Computed values

cotunnite-type CaH2 (Pnma), (100) surface, 5.9 Å film by GGA-PBE -> theoretical minimum direct band gap 3.251 eV
B20 iron monosilicide by r2SCAN+rVV10 -> theoretical minimum direct band gap 0.344 eV; vs observed: smallest direct gap = 0.08 eV (single crystal, 4.2 K, infrared reflectivity and THz spectroscopy)